Computed values

## Sc₄AlC₂Pb in No. 187
PET-OMAD-S (machine-learned potential) results
lowest optical phonon at the zone centre (negative if imaginary): 42.22 cm⁻¹

## body-centered cubic niobium
HSE06 hybrid DFT results
density of states within about 0.2 eV of the Fermi level: 1.257 states/eV per atom
mean Fermi velocity: 6.683 10⁵ m/s
Young's modulus (Hill average): 64.04 GPa
elastic constant C11: 258.2 GPa
elastic constant C12: 147.6 GPa
elastic constant C44: 10.74 GPa
expt.: Young's modulus = 103.4 GPa (298 K), C11 = 245 GPa (single crystal, 298 K), C12 = 135 GPa (bcc), C44 = 28.73 GPa (bcc, single crystal, 300 K)

## GeSiC in No. 164, -3.6% (0001) biaxial strain
r2SCAN+rVV10 results
volume: 13.8 Å³/atom

## Al₆NAs₅ in No. 146
MACE-MPA-0 (machine-learned potential) results
shear modulus (Hill average): 29.26 GPa
Young's modulus (Hill average): 77.88 GPa
elastic constant C11: 116.8 GPa
elastic constant C12: 61.75 GPa
elastic constant C13: 48.73 GPa
elastic constant C33: 139.1 GPa

## Ca₃Ga₃Sn₂VO₁₄ in No. 150, in the unit cell of Ca₃Al₃Sn₂VO₁₄
r2SCAN meta-GGA results
median energy of the optical transitions: 7.466 eV

## Na₂HI in No. 123
PET-MAD-S 1.6+D3(BJ) (machine-learned potential) results
remark: without LO-TO splitting
highest zone-center phonon: 366 cm-1

## zinc telluride in No. 181
WC results
computed smallest direct gap: 0.284 eV
expt.: ZnTe (F-43m): band gap = 2.26 eV (298 K)

## Fe₂In₃ in No. 164, +1% (0001) biaxial strain
DFT (PBEsol) results
volume: 18.5 Å³/atom

## AlAsSe in P21/m
M11-L results
electron effective mass: 0.33 m_e

## ZrVGe in I4/mmm
DFT (PBEsol) results
density of states within about 0.2 eV of the Fermi level: 0.575 states/eV per atom

## β-cristobalite silica in No. 122, +1.2% (100) biaxial strain
HSE06 hybrid DFT results
computed smallest direct gap: 7.449 eV
energy relative to the unstrained cell: 1.052 meV/atom
mean in-plane stress, positive in tension: 1.313 GPa
expt.: unstrained SiO2 (P42/mnm): optical gap = 8.75 eV (single crystal, 290 K, optical absorption threshold)

## Pt₂CuZn in No. 225
HSE06 hybrid DFT results
remark: doubtful: it includes the strain energy of another functional's geometry
formation energy: -0.49 eV/atom

## C₁₆H₂₂O₈ in No. 2, under an applied pressure of 1 GPa
rVV10 results
electron effective mass: 7.39 m_e

## Pd7Ni in Fm-3m, spins ferromagnetic
DFT (PBEsol) results
density of states within about 0.4 eV of the Fermi level: 1.618 states/eV per atom
spin polarisation near the Fermi level: -26.18 %
largest spin moment on one atom: 0.910 μB

## Sr₃HfSnO₇ in No. 107
HSE06 hybrid DFT results
computed band gap: 4.70 eV

## Sn₆CuTe₂ in No. 189
r2SCAN meta-GGA results
density of states within about 0.2 eV of the Fermi level: 0.468 states/eV per atom

## MnNb₂S₄Se₂ in No. 156, spin-restricted
rVV10 results
computed band gap: 0.00 eV

## LiNi₂ in No. 74
r2SCAN+rVV10 results
density of states within about 0.4 eV of the Fermi level: 0.720 states/eV per atom
spin polarisation near the Fermi level: -62.35 %
largest spin moment on one atom: 0.629 μB

## Sn₂Ge₂SSe₃ in No. 65
PET-OMat-S (machine-learned potential) results
formation energy: -0.29 eV/atom

## Pb₂Sn₂MgCdSe₆ in No. 5
revTPSS results
computed band gap: 0.33 eV

## AgGa2PSe2 in I-4m2, +1% biaxial strain in the (001) plane
DFT (PBEsol) results
volume: 23.0 Å³/atom

## C₄H₅BrClN₃ in No. 2
r2SCAN+D3(BJ) results
formation energy: -0.22 eV/atom

## Co₄NiVS₈ in No. 160, +2% (0001) biaxial strain
r2SCAN meta-GGA results
largest spin moment on one atom: 2.190 μB
energy relative to the unstrained cell: 8.788 meV/atom
mean in-plane stress, positive in tension: 4.643 GPa

## Na₂Li₂RhO₄ in No. 12
HSE06 hybrid DFT results
remark: doubtful: it includes the strain energy of another functional's geometry
formation energy: -1.46 eV/atom

## C6H10Cl4N4Sn in P-1
r2SCAN+rVV10 results
volume: 13.2 Å³/atom

## Fe₃Ni₅ in No. 166
DFT (PBEsol) results
volume: 10.7 Å³/atom

## KLaTe₄ in No. 125
DFT (PBEsol) results
remark: doubtful: the gap is so narrow that the bands may be inverted
hole mass (harmonic mean over directions): 0.436 m_e

## PbTaNbV₂O₁₁ in No. 160, +1% (0001) biaxial strain
r2SCAN meta-GGA results
lattice constant a: 5.622 Å
lattice constant c: 27.01 Å
density: 5.114 g/cm³
mean distance to the nearest neighbour: 1.810 Å
shortest distance from Ta to its first shell of neighbours: 1.939 Å
longest distance from Ta to its first shell of neighbours: 2.015 Å

## MoAg in No. 166
DFT-LDA results
formation energy: 0.46 eV/atom

## BaPtGe in No. 198, -1% (001) biaxial strain
PET-OMat-S (machine-learned potential) results
volume: 26.8 Å³/atom
expt.: unstrained BaPtGe (P213): volume = 25.59 Å³/atom (diffraction)

## Ti₃Fe₂Ag in No. 123
OFR2 results
volume: 13.9 Å³/atom

## Sb₃Ga₃N₅As in No. 156, +0.5% (0001) biaxial strain
HSE06+D3(BJ) results
density of states within about 0.4 eV of the Fermi level: 0.152 states/eV per atom